r2SCAN+U gives MnMg2O3 (space group #13) a magnetization M of 0.00 μB per atom. HSEsol predicts that NbLiI2Br4 (space group #1) has a magnetization M of 0.00 μB per atom. r2SCAN predicts that TaTc4P2 (space group P42/mnm) has a magnetization M of 0.00 μB per atom. r2SCAN gives Al2NiMn (space group #139) a magnetization M of 0.00 μB per atom. When Ni0.5Mn0.5Al (alloy, Pm-3m) is measured, the saturation moment per atom is 0.385 μB (4 K, vibrating sample magnetometry). r2SCAN+U gives Ni5O8 (space group #15) a magnetization M of 0.31 μB per atom. PBE gives Rh3Ga (space group P63/mmc) a magnetization M of 0.00 μB per atom. r2SCAN predicts that W4TaGe4 (space group #87) has a magnetization M of 0.00 μB per atom. r2SCAN predicts that Ba2HgAlSi2 (space group P-6m2) has a magnetization M of 0.00 μB per atom.